| Formula | Space group | System | Functional | Remark | Calculated band-gap energy [eV] | experimental value |
|---|---|---|---|---|---|---|
| zinc-blende FeN | F-43m | (110) surface, 22.1 Å film | DFT (PBEsol) | doubtful | 0.00 | - |
| TlI | Fm-3m | (110) surface, 7.6 Å film | PBE0@PBE | - | 3.30 | bulk TlI (Cmcm): band gap = 2.8 eV |
| orthorhombic HfMoSi | Pnma, orthorhombic | - | WC | - | 0.00 | - |
| ScInN2 | P4/mmm | (110) surface, 4.6 Å film | HSE06 hybrid DFT | - | 0.64 | - |
| trigonal GeSiCSn | P3m1, trigonal | (11-20) facet, 7.5 Å slab | DFT-LDA | doubtful: the gap is so narrow that the bands may be crossed or inverted | 0.09 | - |
| rhombohedral tin diiodide (SnI₂) | R-3m, rhombohedral | - | DFT-LDA | - | 1.57 | SnI2 (C2/m): optical gap = 2.57 eV (the direct exciton band, at 13 K, by polarised reflectivity, on a single crystal) |
| MgSnN2 | P-6m2 | (11-20) surface, 3.7 Å film | DFT (PBE) | - | 0.32 | bulk MgSnN2 (alloy, Fm-3m): band gap = 2.3 eV |
| orthorhombic LiCu₂F₅ | Cmcm, orthorhombic | (001) facet, 9.7 Å slab | DFT (PBEsol) | - | 0.00 | - |
| aluminum nitride (AlN) | - | (10-10) facet, 5.4 Å slab | HSE06@PBE | - | 3.75 | bulk AlN (wurtzite, P63mc): band gap = 6.2 eV (300 K, direct) |
| CoAl | - | (001) film, about 12 Å thick (on the ordered crystal's own axes), with Ti for the outermost Al | DFT (PBEsol) | - | 0.00 | - |
| monoclinic Bi₃SbSeTe₅ | Cm, monoclinic | - | HSE06 hybrid DFT | - | 0.49 | - |
| InAlO3 | R3m | (11-20) surface, 11.4 Å film | HSE06@PBE | - | 3.25 | - |
| Cs4Sb3As2P | Cm | - | HSE06@PBE | - | 0.86 | - |
| trigonal In₂AlAs₂Sb | P3m1, trigonal | - | PBE+D3(BJ) | - | 0.00 | - |
| monoclinic Li₂TaNbO₆ | C2, monoclinic | - | HSE06@PBE | - | 5.74 | - |
| InGaAlP3 | Imm2 | (010) surface, 6.0 Å film | DFT (PBE) | - | 0.49 | - |
| monoclinic ZrVAs₂Cl₂ | Pm, monoclinic | - | DFT-LDA | - | 0.00 | - |
| orthorhombic Pd₄Co₂Si₃ | Amm2, orthorhombic | (010) facet, 20.6 Å slab | DFT (PBEsol) | - | 0.00 | - |
| Si4GeC2Sn | Cm | - | DFT (PBE) | - | 0.00 | - |
| gallium(III) nitride (GaN) | - | - | HSE06@PBE | - | 2.92 | band gap = 3.39 eV (wurtzite, 298 K) |
| trigonal GaAl₂PAs₂ | P3m1, trigonal | (11-20) facet, 7.9 Å slab | PBE0@PBE | - | 2.44 | - |
| trigonal HfZr₂S₆ | P-3m1, trigonal | - | DFT-LDA | - | 0.00 | - |
| zinc sulphide (ZnS) | - | (110)-oriented film, film thickness ~10 Å | HSE06+D3(BJ) | - | 3.66 | - |
| monoclinic ordered PtSi₀.₇₅Ge₀.₂₅ | Pm, monoclinic | - | DFT (PBE) | - | 0.00 | - |
| rhombohedral La₂ScAlO₆ | R-3, rhombohedral | (11-20) facet, 5.6 Å slab | DFT (PBE) | - | 3.66 | - |
| rhombohedral HgCdSTe | R3m, rhombohedral | - | DFT (PBEsol) | - | 0.00 | - |
| trigonal PtNi₂CuAl₆ | P3m1, trigonal | (11-20) facet, 8.2 Å slab | r2SCAN meta-GGA | - | 0.00 | - |
| trigonal ordered In₀.₅Ga₀.₅S | P-3m1, trigonal | 2D form, 1 layer thick | HSE06@PBE | - | 2.83 | - |
| monoclinic In₂Ga₂AlAs₅ | Cm, monoclinic | - | HSE06@PBE | - | 0.99 | - |
| Hg3Li | P63/mmc | (0001) surface, 9.6 Å film | DFT (PBEsol) | - | 0.00 | bulk Hg3Li (DO_19, P63/mmc): band gap = 0 eV (a metal, no gap) |
| Heusler LiIrGa₂ | - | (110) facet, 8.5 Å slab | DFT (PBEsol) | - | 0.00 | bulk LiIrGa2 (Fm-3m): band gap = 0 eV (a metal, no gap) |
| Sn3S2Te4 | - | sheet | SCAN | - | 0.00 | - |